{"formula": "InAlS3", "sg": "R3c", "case": "+2% biaxial strain in the (0001) plane, other dimensions held", "xc": "HSE06@PBE", "calculated E_g^dir [eV]": 2.425}
{"formula": "IrCo7", "sg": "Fm-3m", "xc": "SevenNet-0 (machine-learned potential)", "aggregate compressional wave velocity V_P [km s⁻¹]": 4.517, "v_t (polycrystal) [km s⁻¹]": 2.067, "θ_D from elastic constants [K]": 310.5}
{"formula": "Sr2FeNbO6 (strontium iron niobate)", "sg": "Fm-3m", "xc": "PET-OMat-S (machine-learned potential)", "volume per atom [Å³ per atom]": 13}
{"formula": "Na2Al2As3", "sg": "P21/c", "case": "+2.4% biaxial strain in the (010) plane", "xc": "DFT (PBEsol)", "calculated E_g^dir [eV]": 1.141}
{"formula": "Ga5Al3NSb7", "sg": "Pmm2", "xc": "PET-OMAD-S (machine-learned potential)", "lowest zone-center optical phonon frequency (negative if imaginary) [cm-1]": -164.9}
{"formula": "Ag2ZnSiSe2Te2", "sg": "C2", "case": "-2% uniaxial strain along [100]", "xc": "DFT (PBEsol)", "calculated bandgap energy [eV]": 0.3}
{"formula": "WC", "sg": "P4/nmm", "xc": "hybrid DFT (HSE06)", "N(E) within ~0.2 eV of E_F [states/eV per atom]": 0.378, "mean magnitude of the group velocity on the Fermi surface [10⁵ m/s]": 9.052}
{"formula": "Sn3SiO8", "sg": "C222", "xc": "DFT (r2SCAN)", "θ_D from elastic constants [K]": 494.8}
{"formula": "Ba8LaYC10", "sg": "P4", "xc": "MACE-MPA-0 (machine-learned potential)", "remark": "doubtful: it relaxed to a cell whose proportions differ from the given one's by over 8%", "lowest zone-center optical phonon frequency (negative if imaginary) [cm-1]": -124.7}
{"formula": "NbCoNiAl", "sg": "F-43m", "xc": "DFT (PBEsol)", "N(E) within ~0.2 eV of E_F [states/eV per atom]": 1.010, "mean magnitude of the group velocity on the Fermi surface [10⁵ m/s]": 2.158, "spin polarization near E_F [%]": -21.30, "G_VRH [GPa]": 49.02, "polycrystalline Young's modulus (Hill) [GPa]": 136.1, "elastic stiffness constant C11 [GPa]": 233.5}
{"formula": "AlSbSe", "sg": "P21/m", "xc": "rev-vdW-DF2", "electron effective mass [m0]": 0.62}
{"formula": "AgAl", "sg": "Pm-3m", "xc": "PET-MAD-S 1.6 (machine-learned potential)", "volume per atom [Å³ per atom]": 17, "expt.": "AgAl (R-3m): volume = 17.18 Å³/atom (diffraction)"}
{"formula": "Sn4C3O", "sg": "Cmmm", "xc": "SevenNet-0 (machine-learned potential)", "remark": "doubtful: it relaxed to a cell whose proportions differ from the given one's by over 8%", "incompressibility [GPa]": 104}
{"formula": "Ba2ZnAsSb", "sg": "Cmc21", "xc": "hybrid DFT (HSE06)", "calculated bandgap energy [eV]": 0.6}
{"formula": "C12H18Cd2Cl4N6Se2", "sg": "P-1", "xc": "vdW-DF3-opt2", "remark": "doubtful: it includes the strain energy of another functional's geometry", "formation energy per atom [eV atom⁻¹]": -0.2}
{"formula": "KUCuSe3", "sg": "Cmcm", "xc": "MACE-MPA-0 (machine-learned potential)", "volume per atom [Å³ per atom]": 27}
{"formula": "Mg2CdY3Cu3", "sg": "Amm2", "xc": "HISS", "volume per atom [Å³ per atom]": 22}
{"formula": "Fe4Co2SiGe", "sg": "P-4m2", "case": "+6.75% shear strain between [001] and [100]", "xc": "DFT (PBEsol)", "calculated bandgap energy [eV]": 0.0}
{"formula": "Ni6Zn2N", "sg": "P4/mmm", "xc": "r²SCAN-L", "calculated bandgap energy [eV]": 0.0}
{"formula": "Zr6CAs", "sg": "R-3", "xc": "hybrid DFT (HSE06)", "formation energy per atom [eV atom⁻¹]": -0.5}
{"formula": "Ca2ZnGe2O7", "sg": "P-421m", "xc": "MACE-MPA-0 (machine-learned potential)", "formation energy per atom [eV atom⁻¹]": -2.3}
{"formula": "MgPd5", "sg": "R32", "xc": "DFT (r2SCAN)", "N(E) within ~0.2 eV of E_F [states/eV per atom]": 1.333}
{"formula": "TaTiCo6", "sg": "Pmm2", "case": "-2% biaxial strain in the (001) plane", "xc": "DFT (r2SCAN)", "remark": "doubtful", "N(E) within ~0.2 eV of E_F [states/eV per atom]": 0.758, "spin polarization near E_F [%]": -43.49, "maximum local spin moment [μB]": 1.603, "strain energy E_s [meV atom⁻¹]": 11.32, "average in-plane stress (tensile positive) [GPa]": -7.734}
{"formula": "L12 Pt3Sn", "sg": "Pm-3m", "case": "+2% uniaxial strain along [111]", "xc": "HSE12s", "volume per atom [Å³ per atom]": 16, "expt.": "unstrained Pt3Sn (Pm-3m): volume = 16.00 Å³/atom (diffraction)"}
{"formula": "ZrNiGe", "sg": "Pnma", "case": "+2% uniaxial strain along [010], other dimensions held", "xc": "PBEsol+DMFT", "maximum long-time d-shell magnetic moment in the paramagnetic phase [μB]": 0.055, "largest instantaneous d-shell moment m_inst [μB]": 1.015, "QP mass enhancement": 1.187}
{"formula": "Y2NiPtGa4Al8", "sg": "I4/mmm", "xc": "SevenNet-l3i5 (machine-learned potential)", "formation energy per atom [eV atom⁻¹]": -0.6}
{"formula": "HfV2CrC4", "sg": "R3m", "xc": "DFT (PBEsol)", "ρ [g/cm³]": 8.356, "average distance from each atom to its closest neighbor [angstrom]": 2.092, "lattice parameter a [angstrom]": 3.006, "lattice parameter c [angstrom]": 28.98, "average of the 6 shortest interatomic distances from the Hf site [angstrom]": 2.232}
{"formula": "CaCu3InS4", "sg": "Ama2", "xc": "DFT (PBEsol)", "formation energy per atom [eV atom⁻¹]": -0.7}
{"formula": "SrLaAsSe", "sg": "P21/m", "xc": "PET-MAD-S 1.6+D3(BJ) (machine-learned potential)", "volume per atom [Å³ per atom]": 30}
{"formula": "C7H9N", "sg": "C2/c", "case": "at 1.5 GPa", "xc": "HSE06+D3", "lattice parameter a [angstrom]": 12.60, "cell parameter along the b axis [angstrom]": 6.057, "lattice parameter c [angstrom]": 9.060, "ρ [g/cm³]": 1.302, "average distance from each atom to its closest neighbor [angstrom]": 1.137, "d_min(N–first shell) [angstrom]": 1.329}
{"formula": "ZrGeO4 (zirconium germanate)", "sg": "Cm", "xc": "rigid-ion Morse (force field)", "remark": "without LO-TO splitting", "highest Γ-point phonon frequency [cm-1]": 1027, "expt.": "ZrGeO4 (I41/a): highest zone-centre phonon = 802 cm⁻¹ (powder, Raman spectroscopy)"}
{"formula": "MnRhCoSi", "sg": "F-43m", "xc": "WC", "magnetic moment per atom [μ_B/atom]": 1.2}